BaTbMn$_2$O$_6$ (Cmmm); PBE+U; volume per atom 12.0 Å³/atom
GaAl3As4 (Cm), +1.5% shear strain between [001] and [010]; DFT (LDA); lowest ω$_{opt}$(Γ) (< 0 if imaginary) 62.57 1/cm
Ca$_3$SiSe (Imma), (001)-plane biaxial strain: -2%; DFT (r2SCAN); length of lattice vector a 7.271 Å; lattice constant b 11.18 Å; c 7.440 Å; ρ$_{calc}$ 2.497 g/cm^3; mean nearest-neighbour (NN) spacing 2.841 Å; minimum distance from Si to its nearest neighbors 2.920 Å
ScSbSe$_2$Te, isolated sheet, under an in-plane biaxial strain of +2%; DFT (LDA) (remark: doubtful); ionisation energy 5.08 eV
α-zirconium (P6$_3$/mmc); ADP (force field); volume per atom 23.1 Å³/atom; vs observed: volume = 23.28 Å³/atom (diffraction)
Sr$_2$GeTiO$_6$ (P-3m1); r²SCAN+rVV10 (remark: doubtful: it includes the strain energy of another functional's geometry); ΔE$_f$ -2.82 eV atom⁻¹
YGaAl2N4 (Pm); DFT-PBEsol; static dielectric constant κ 11.1
Rh$_2$NiCu (Cm), ε_[100] = -0.75%, uniaxial; PET-OMat-S (machine-learned potential); volume per atom 12.8 Å³/atom
Hf$_4$CN$_3$ (C2/m), C2/m atomic arrangement with 38% mixed pairs; DFT-PBEsol; volume per atom 11.6 Å³/atom
Cr$_3$Ge (Pm-3m), (111)-plane biaxial strain: -0.75%; DFT-PBE; volume per atom 12.2 Å³/atom
TaSbCl (P3m1), at 4 GPa; PBE+D3(BJ); average DOS within approximately ±0.2 eV of the Fermi level 0.427 states/eV per atom; mean Fermi speed 5.438 10⁵ m/s
Chevrel phase LuMo$_6$S$_8$; DFT (LDA); length of lattice vector a 8.889 Å; c 11.13 Å; ρ$_{calc}$ 6.585 g/cm^3; mean nearest-neighbour (NN) spacing 2.408 Å; minimum distance from S to its nearest neighbors 2.382 Å; longest center-to-vertex distance in the S coordination polyhedron 2.622 Å; vs observed: a = 9.08, c = 11.15 Å (rhombohedral, hexagonal axes)
TlGaSeTe (R3m), +3.6% shear strain between [1-100] and [0001]; r²SCAN+rVV10 (remark: doubtful: it includes the strain energy of another functional's geometry); strain energy E$_s$ 2.070 meV per atom
SrCaZr$_2$O$_6$ (Cmmm); DFT (r2SCAN); volume per atom 13.6 Å³/atom
TaMoSe$_3$Te, isolated sheet; DFT (LDA); average DOS within approximately ±0.2 eV of the Fermi level 0.693 states/eV per atom
NaZnCO$_3$F (P-6m2), P = 6 GPa; GW (G0W0@PBE); calculated smallest direct gap 4.951 eV
BST 50/50 (Amm2), (001)-plane biaxial strain: +3%; DFT-PBEsol; calculated energy band gap 1.95 eV; vs observed: Ba0.5Sr0.5TiO3 (alloy, Pm-3m): optical gap = 3.05 eV (film, spin-coated at 5500 rpm on Si(100), annealed 850 C, reflectance Tauc plot)
Ti2Nb5 (C2/m), -2% biaxial strain in the (001) plane; DFT-PBE; longest center-to-vertex distance in the Nb coordination polyhedron 3.395 Å; lattice strain Δd/d$_0$ of the (001) planes 2.318 %
Pb$_2$ZrHfO$_6$ (R3m); PET-OMAD-S (machine-learned potential); volume per atom 14.3 Å³/atom
beta-lithium orthophosphate; DFT-PBE (remark: without LO-TO splitting); highest optical phonon frequency at Γ 1006 1/cm; vs observed: highest zone-centre phonon = 1093 cm⁻¹ (powder, infrared absorption)
SnGe9 (Imm2); PET-OMat-S (machine-learned potential); ΔE$_f$ 0.02 eV atom⁻¹
WMoO$_6$ (Pm), [100], [010] shear strain component = +1.5%; GLLB-SC; calculated smallest direct gap 3.688 eV
PbSrTi2O6 (P4mm); DFT-PBEsol (remark: doubtful); electron effective mass 0.64 m₀
In3P2Sb (C2221); PBEsol0 (remark: doubtful: it includes the strain energy of another functional's geometry); ΔE relative to the I-4m2 configuration -11.82 meV per atom
Li2HCl (R-3m); PBE+D2; one-third of the trace of the high-frequency dielectric tensor 3.414
NbTiSi$_2$ (Cmmm); LAK (remark: doubtful: it includes the strain energy of another functional's geometry); ΔE$_f$ -0.36 eV atom⁻¹
NbTaAl6 (C2/m), +2% biaxial strain in the (001) plane; DFT-PBE; volume per atom 16.5 Å³/atom
sodium tetrathioarsenate (P-42$_1$c); SevenNet-l3i5 (machine-learned potential); lowest ω$_{opt}$(Γ) (< 0 if imaginary) 15.51 1/cm
La$_2$ScAlO$_6$ (P4/mmm); DFT-PBEsol; volume per atom 11.9 Å³/atom
YSc3Al2N6 (P-3m1); DFT (r2SCAN); volume per atom 10.9 Å³/atom
GeTiO3 (Pm-3m); DFT-PBEsol (remark: without LO-TO splitting); highest optical phonon frequency at Γ 584 1/cm
WMoN$_2$ (Pmc2$_1$), (010)-plane biaxial strain: -2.4%; DFT-PBEsol (remark: doubtful); strain energy E$_s$ 27.58 meV per atom